Computed values

beta-manganese dioxide (space group P4₂/mnm, no. 136) (gap: HSE06, wavelength: 589, thickness: 500) was studied in r2SCAN+U with independent particles and HSE06's gap, where absorption reaches 1 per μm (remark: 0.55 eV above the gap), where its optical absorption edge taken at α = 1 μm⁻¹ equals 2.31 eV.
YB (space group R-3m) was studied in r2SCAN+D4, where its B0 equals 84 GPa.
Within r2SCAN+rVV10, KBiCl₄ (space group P1̄, no. 2) is found to have a net magnetization of 0.00 μ_B/atom.
Within r²SCAN, Ba₃Hf₂O₇ (space group I4/mmm, no. 139) is found to have a mass density of 7.70 g cm⁻³, a ΔE vs. competing phases of -1 meV atom⁻¹ and an E_coh per atom of 6.75 eV per atom.
Cr3BeN (space group Cmcm) was studied in r²SCAN, where its B0 equals 122 GPa.
ordered Bi₂Te₁.₅S₁.₅ (space group R3m, no. 160) was studied in HSE06+D3, where its calculated smallest valence-to-conduction band separation at the same k-point equals 0.56 eV, its mass density equals 7.72 g cm⁻³ and its ΔE vs. competing phases equals 15 meV atom⁻¹. When Bi2Te1.5S1.5 (alloy, R-3m) is measured, the band gap is 0.2 eV (ARPES at 10-80 K).
Within Boltzmann equation in r2SCAN+U, BaCu3O4 (space group Cmmm) (temperature: 300) is found to have a r2SCAN+U average phonon linewidth-to-frequency ratio at 300 K of 2.6 % and a relative contribution of phonon coherences to the lattice thermal conductivity at 300 K (BTE, r2SCAN+U) of 6.43 %.
CuAuGaAlTe₄ (space group I4̄, no. 82) was studied in HSE, where its calculated smallest valence-to-conduction band separation at the same k-point equals 1.30 eV, its mass density equals 6.25 g cm⁻³ and its ΔE vs. competing phases equals 14 meV atom⁻¹.
Within a Pourbaix diagram (r2SCAN+rVV10, with tabulated energies of ions and oxides), LiCu2Bi8Sb (space group P3m1) (pH: 7) is found to have a Pourbaix decomposition energy at pH 7 and 1.23 V of 2.76 eV per atom, a dissolved plus gaseous atom fraction on an O- and H-free basis (pH = 7, E = 1.23 V) of 8 % and a Pilling–Bedworth ratio for the O-containing solids formed at pH 7 and 1.23 V of 1.2.
Sr₂BiCoTi₂O₉ (space group P3̄m1, no. 164) was studied in r2SCAN+rVV10, where its B0 equals 200 GPa.
Li₃Ti₄PdPt₃In₃Sn (space group R3m, no. 160) was studied in r2SCAN+rVV10, where its ΔEf equals -0.71 eV per atom.
Within r2SCAN+rVV10, Lu₂AsTe (space group P6₃/mmc, no. 194) is found to have a mass density of 9.29 g cm⁻³, a ΔE vs. competing phases of -77 meV atom⁻¹, an E_coh per atom of 5.30 eV per atom and a density of states at the Fermi level of 0.40 per eV per atom.
Within Boltzmann equation in PET-MAD, on a structure that the potential relaxed and DFT didn't, Ag3Cd3Ga11Te20 (space group R3) (temperature: 300) is found to have a mean lattice thermal conductivity κL at 300 K (BTE, machine learning potential) of 0.36 W/(m·K), a lattice thermal conductivity along the most conductive direction at 300 K from the Boltzmann transport equation with a machine-learned potential of 0.40 W/(m·K), a lattice contribution to the thermal conductivity at 300 K, minimized over direction (Boltzmann equation, ML interatomic potential) of 0.35 W/(m·K), a ratio of largest to smallest principal lattice thermal conductivity at 300 K from the phonon Boltzmann equation with a machine-learnt potential of 1.14, a direction-averaged LTC in the isotopically pure limit at 300 K (MLP-based phonon BTE) of 0.37 W/(m·K) and a phonon ⟨Γ/ω⟩ at 300 K (MLIP, BTE) of 3.36 %.
Within r²SCAN, La₄Tl₃ (space group I4/mmm, no. 139) is found to have a volume of 32.7 Å³ per atom.
Within r²SCAN, ordered Ba₀.₅Sr₁.₅SiO₄ (space group P2₁, no. 4) is found to have a B0 of 88 GPa.
epsilon1-Cu3Ge (space group Pmmn) was studied in GGA-PBEsol, where its resistivity of a square wire of width 8 nm at 300 K equals 15.0 μΩ-cm.